First-principles data

LuSe [P6₃/mmc, #194] | PET-OMAD-S (machine-learned potential) | atomic volume 21.9 A^3/atom; vs expt.: LuSe (Fm-3m): volume 21.67 Å³/atom (diffraction)
ErZnPb [F-43m, #216], +1.5% biaxial strain in the (001) plane | DFT-PBEsol (remark: not the ground state) | theoretical band gap E_g 0.00 eV
MnFe₂ [Cmmm, #65], +1.5% biaxial strain in the (001) plane, other dimensions held | DFT (LDA) | net magnetic moment μ 1.69 Bohr magnetons per atom
ScYN₂ [R-3m, #166] | PET-MAD-S 1.6 (machine-learned potential) | atomic volume 13.0 A^3/atom
tetragonal KNbO₃, +1.5% biaxial strain in the (001) plane | DFT-PBE | atomic volume 13.7 A^3/atom; vs expt.: unstrained KNbO3 (P4mm): volume 12.98 Å³/atom (diffraction)
ordered GeS₀.₂₅Se₀.₂₅Te₀.₅, sheet, +1% biaxial strain in its plane | DFT-PBE (remark: doubtful) | valence band maximum below the vacuum level 4.53 eV
BaMnSb₂ [I4/mmm, #139], +1.5% uniaxial strain along [110], other dimensions held | AM05 | net magnetic moment μ 0.00 Bohr magnetons per atom
CuAu-ordered Ga₀.₅Al₀.₅N | revTPSS | conduction-band effective mass 0.24 mₑ
CsPdCrF₆ [Imma, #74] | PBE+U | highest spin moment of any atom 2.870 μ_B
wurtzite CuCl | DFT (LDA) (remark: without LO-TO splitting) | ω_max(Γ) 291 cm⁻¹; vs expt.: CuCl (F-43m): highest zone-centre phonon 173 cm⁻¹ (single crystal, 80 K, Raman)
BaSe₃ [P-42₁m, #113], +2.25% biaxial strain in the (001) plane, other dimensions held | DFT-r2SCAN | minimum optical phonon frequency ω_min at the Γ point (imaginary modes negative) 50.93 cm⁻¹
GeSnBr2I2 [R3m], -1.2% uniaxial strain along [1-100] | DFT-PBE | harmonic mean of the directional hole effective masses 1.888 mₑ
TiSiO₄ [Cmmm, #65] | DFT-PBE | harmonic mean of the directional hole effective masses 1.938 mₑ
BaGaGeH [P3m1] | DFT-PBE | atomic volume 21.7 A^3/atom
enargite-type Cu₃PS₄ | DFT-PBEsol | length of lattice vector a 7.163 Å | unit cell dimension b 6.238 Å | c 5.990 Å | ρ 4.341 g/cm³ | avg. NN distance r_NN 2.151 Å | shortest bond length from Cu to its first coordination sphere 2.239 Å; vs expt.: a = 7.282, b = 6.339, c = 6.075 Å (diffraction, on the paper's own axes)
NiAs-type CrSb, spins alternating (10-10) planes | SCAN | net magnetic moment μ 0.00 Bohr magnetons per atom